Simulation summary

We ran AM05 on InAlN₂ (space group P-4m2, tetragonal) and found that its B_0 is 165 GPa.
When In5P3As2 (space group R3m) is calculated with DFT (PBEsol), the B_0 is 61 GPa.
When BiSb3Te6 (space group Pm) is calculated with PET-MAD-S 1.6+D3(BJ) (machine-learned potential), the B_0 is 28 GPa. Experiment gives BiSb3Te6 (alloy, R-3m) a bulk modulus of 39 GPa (ultrasonic pulse-echo).
When TaNbP2 (space group Imm2) is calculated with DFT (PBEsol), the B_0 is 211 GPa.